First-principles data

crystal & space group & case & lab value & method & remark & result \\
\hline
Ba2RuRhSn2 & P-4m2 & on the lattice of Ba2RuRhGe2 & - & r²SCAN & doubtful: it relaxed to a cell whose proportions differ from the given one's by over 8% & theoretical band-gap energy 0.00 eV \\
K4H3F & I4/mmm & at 6 GPa & - & HSE06 & - & theoretical lowest direct bandgap 4.810 eV \\
tetragonal Ni5InTe & P4/mmm, #123 & - & - & MACE-MPA-0 (machine-learned potential) & without LO-TO splitting & highest-frequency Γ mode without LO–TO splitting 222 1/cm \\
CsZnAgSe2 & Cmme & - & - & LDA & - & transverse sound velocity v_t of the polycrystalline aggregate 1.369 km s⁻¹; Θ_D (elastic) 152.2 K \\
tetragonal CoNiAl4 & P4/mmm, #123 & - & - & RPA@r²SCAN & - & excess enthalpy over a mechanical mixture of Fm-3m CoAl2 and Fm-3m NiAl2 0.256 meV/atom \\
trigonal Co2Al3 & P-3m1, #164 & - & - & LDA & - & softest optical mode frequency at q = 0 (negative if unstable) 207.7 1/cm \\
orthorhombic ReNiB2 & Amm2, #38 & - & - & PBEsol & - & density of states N(E) averaged over approximately E_F ± 0.2 eV 0.315 states/eV per atom; average band velocity magnitude at E_F 3.850 10⁵ m/s; G_VRH 133.8 GPa; Young's modulus E in the Hill approximation 354.0 GPa; ν_VRH 0.323; longitudinal wave velocity of the polycrystalline aggregate 6.440 km s⁻¹ \\
NiAlP & F-43m & - & - & LDA & - & softest optical mode frequency at q = 0 (negative if unstable) 266.7 1/cm \\
orthorhombic HfTaMo2C4 & Cmmm, #65 & - & - & SevenNet-l3i5 (machine-learned potential) & - & G_VRH 120.0 GPa; Young's modulus E in the Hill approximation 315.5 GPa; ν_VRH 0.315; longitudinal wave velocity of the polycrystalline aggregate 6.301 km s⁻¹; transverse sound velocity v_t of the polycrystalline aggregate 3.272 km s⁻¹; Θ_D (elastic) 488.7 K \\
cubic AuCu4Pd & F-43m, #216 & - & - & LDA & - & density of states N(E) averaged over approximately E_F ± 0.2 eV 0.428 states/eV per atom \\
rhombohedral Ta2GaSi & R3m, #160 & - & - & PET-OMAD-S (machine-learned potential) & doubtful: it relaxed to a cell whose proportions differ from the given one's by over 8% & C44 136.3 GPa; ν_VRH 0.287; longitudinal wave velocity of the polycrystalline aggregate 4.822 km s⁻¹; transverse sound velocity v_t of the polycrystalline aggregate 2.635 km s⁻¹; Θ_D (elastic) 338.6 K \\
orthorhombic W2V2CN3 & Cmmm, #65 & in the Ti2V2CN3 lattice & - & HSE06 & - & theoretical band-gap energy 0.00 eV \\
B8 magnesium telluride & - & sheared by +1.5% between the [1-100] and [11-20] axes & unstrained MgTe (β, wurtzite, P63mc): static permittivity = 6.1 & LDA & - & static ε_r 18.9 \\
tetragonal Ba2GaO3Cl & P4/nmm, #129 & - & - & PBEsol & - & hole effective mass (harmonic mean over directions) 1.711 m0; G_VRH 37.09 GPa; Young's modulus E in the Hill approximation 94.45 GPa; C11 125.7 GPa; C12 82.57 GPa \\
monoclinic TaW3 & P2/m, #10 & - & - & r²SCAN & - & average distance from the Ta site to its 8 nearest neighbors 2.771 angstrom \\
MgZrPtAg & F-43m & - & - & optB86b-vdW & - & cell volume per atom 17.9 Å³/atom \\
hexagonal YZrB4 & P6/mmm, #191 & - & - & PET-OMat-S (machine-learned potential) & - & compression modulus 189 GPa \\
monoclinic KSnFI2 & P21/m, #11 & (001) biaxial strain, ε = +3% & - & r²SCAN+D3(BJ) & - & longest center-to-vertex distance in the I coordination polyhedron 3.212 angstrom; strain perpendicular to the (001) plane -2.866 % \\
PdPtGe & F-43m & - & - & r²SCAN & - & cell parameter a 5.828 angstrom; D_calc 12.56 g/cm³; average distance from each atom to its closest neighbor 2.523 angstrom \\
InGaZnO4 & R3m & at 16 GPa & - & r²SCAN & - & volumetric strain -7.226 % \\
Nb4N4SO3 & P1 & - & - & PBEsol & - & excess enthalpy over a mechanical mixture of P21/c NbNO and P21/c NbNS 105.5 meV/atom \\
InScO3 & R3c & - & - & PBEsol & - & C33 230.0 GPa; C44 71.23 GPa; ν_VRH 0.322; longitudinal wave velocity of the polycrystalline aggregate 6.889 km s⁻¹; transverse sound velocity v_t of the polycrystalline aggregate 3.527 km s⁻¹; Θ_D (elastic) 511.8 K \\
zinc-blende boron phosphide & F-43m, #216 & - & band gap = 2.1 eV & GLLB-SC & - & theoretical band-gap energy 1.83 eV \\
rhombohedral InGaO3 & R3c, #161 & (0001) biaxial strain, ε = +1.5% & unstrained InGaO3 (β-Ga2O3 type, C2/m): band gap = 3.3 eV (approximate) & PBE0 & - & theoretical lowest direct bandgap 4.022 eV \\
Nb6CN5 & Amm2 & - & - & PBEsol & - & compression modulus 300 GPa \\
tetragonal BaRuAs & P4/nmm, #129 & - & - & r²SCAN & - & cell volume per atom 29.2 Å³/atom \\
rhombohedral ordered BaS0.25Se0.75 & R-3m, #166 & in the Pb4SSe3 lattice & - & HSE06 & - & theoretical lowest direct bandgap 2.430 eV \\
hexagonal Ni6SnSb & P-6m2, #187 & - & - & PBEsol & - & density of states N(E) averaged over approximately E_F ± 0.2 eV 0.653 states/eV per atom; G_VRH 73.78 GPa; Young's modulus E in the Hill approximation 196.2 GPa; C11 302.5 GPa; C12 135.3 GPa; C13 133.1 GPa \\
tetragonal Fe3SnAl2 & P4/mmm, #123 & - & - & HSE06 & doubtful & formation enthalpy 0.03 eV atom⁻¹ \\
Sr4P2ClBr & P2/m & - & - & r²SCAN+D3(BJ)-ATM & - & static ε_r 11.5 \\
tetragonal Mg3Au2In & P4/mmm, #123 & - & - & MACE-MPA-0 (machine-learned potential) & - & softest optical mode frequency at q = 0 (negative if unstable) 47.76 1/cm \\
rhombohedral BaZn2Al & R-3m, #166 & - & - & LDA & without LO-TO splitting & highest-frequency Γ mode without LO–TO splitting 327 1/cm \\